Calculated properties

At the r2SCAN level, RbAlMo2O8 [No. 164] shows an energy of formation of -2.44 eV per atom.
According to our DFT code (r2SCAN), GeSi grown at 750 °C with 1% Si and Ga doping of 10^20.48 cm⁻³ has a log10 of the holes per cm³ of 20.48 and an acceptor level of 0.00878 eV.
According to HSE06, 4H-SiC [No. 186] has a computed least direct gap of 4.37 eV. Experimentally, SiC (cubic, F-43m) has a smallest direct gap of 6.0 eV (300 K).
According to r2SCAN+rVV10, MgGa2Te4 [No. 166] has a volume of 30.5 Å³ per atom.
According to r2SCAN, the (110) surface of PbTiO4 [No. 113] has a semilocal ionisation energy of 7.40 eV and a semilocal electron affinity of 5.99 eV.
According to r2SCAN, the (001) surface of Lu3AcIr4 [No. 123] has a work function of 1.93 eV.
According to r2SCAN, the (001) surface of CaScGe2 [No. 59] has a work function of 2.07 eV.
According to r2SCAN+rVV10, Rb3BiZrO6 [No. 5] has an energy of formation of -2.00 eV per atom.
At the r2SCAN level, Ir3Zn [No. 59] shows an energy of formation of 0.00 eV per atom.
According to r2SCAN+rVV10, Fe5S12 [No. 12] has a volume of 14.1 Å³ per atom.
At the r2SCAN level, Ba2PtH6 [No. 64] shows a volume of 14.5 Å³ per atom.
According to r2SCAN, Ti2NbMo2Cu3 [No. 123] has an energy of formation of -0.10 eV per atom.
At the VASP (PBEsol) level, WSe2 doped to 10^20.6 cm⁻³ with tantalum and grown at 950 °C with the anion chemical potential a fraction 0.8 of the way from the anion-poor to the anion-rich limit shows a log10 of the holes per cm³ of 20.60, an acceptor level of 0.0789 eV and a supersaturation of -0.232 eV.
At the DFT code (PBEsol) level, HfO2: monoclinic HfO2 with 1 C, 1 F and 3 H added, and 1 O removed, structure db9967 shows an energy from the start of -3.30 eV.
According to r2SCAN, the (11-20) surface of rhombohedral double perovskite Pb2ScTaO6 has a semilocal ionisation energy of 5.84 eV and a semilocal electron affinity of 2.31 eV.
At the HSE06 level, Ag2HfS3 [No. 64] shows a computed band gap of 1.96 eV.
According to HSE06, BiHg2O(BO3) [No. 8] has a computed least direct gap of 2.60 eV.
According to PBE, Lu2YON2 [No. 71] has a net moment of 0.00 μB per atom.
At the r2SCAN, against HSE06's band edges level, a Be atom occupying a B lattice site (Be_B) in SbB3O6 [No. 5] shows a defect's donor level, below the conduction-band bottom of 5.32 eV, a dopant's acceptor level above the valence-band top of 1.28 eV and a defect's deepest level, from the nearer band edge of 1.28 eV.
At the PBEsol level, Mo4TcP5 [No. 187] shows a net moment of 0.00 μB per atom.
According to an estimate of Eu²⁺'s light (r2SCAN+U ΔSCF and a learned potential's force constants, scaled to measurement), CaSiN2 [No. 33] has an estimated energy of Eu²⁺'s 5d-4f emission of 2.13 eV.
At the r2SCAN+rVV10 level, ScPd3B [No. 221] shows a net moment of 0.00 μB per atom.
According to PBE, the (0001) surface of AlB2-type BaGa2 has a surface energy of 0.73 J/m².
At the r2SCAN level, RuSn [No. 191] (remark: the magnetic order is undecided) shows a largest atomic moment of 0.91 μB, a magnetisation of 0.00 T, a size of the spin polarisation at Fermi level of 0.0 % and a lead of parallel spins over the best other order of -1 meV per magnetic atom.
According to r2SCAN, the (001) surface of Sc2Ni2SnSb [P-4m2] has an adsorption energy of whole CH4 in r2SCAN of -0.21 eV.
According to HSE with spin-orbit coupling, exact exchange interpolated by composition, Ga3InAs4 at a strain of +1.7% has a height of the lowest X or L valley of 0.595 eV.
At the r2SCAN level, CaFeIrSi2 [No. 119] shows a net moment of 0.00 μB per atom.
According to VASP (PBEsol with hybrid band edges), SnSe doped to 10^19.08 cm⁻³ with sodium and grown at 310 °C with the anion chemical potential a fraction 1 of the way from the anion-poor to the anion-rich limit has a log10 of the holes per cm³ of 19.08, a log10 of the compensating charge per cm³ of 12.71 and a supersaturation of -0.0950 eV.
At the r2SCAN level, LaZn2 [No. 74] shows a volume of 22.0 Å³ per atom. When it is measured, the volume is 23.00 Å³/atom (diffraction).
At the PBEsol level, MgCu2Ag [No. 59] shows a net moment of 0.00 μB per atom.
According to HSE06, Na2HfI6 [No. 148] has a computed least direct gap of 3.13 eV.
At the r2SCAN+rVV10 level, the (001) surface of LiBaPt [P4/nmm] shows a work function of 2.35 eV.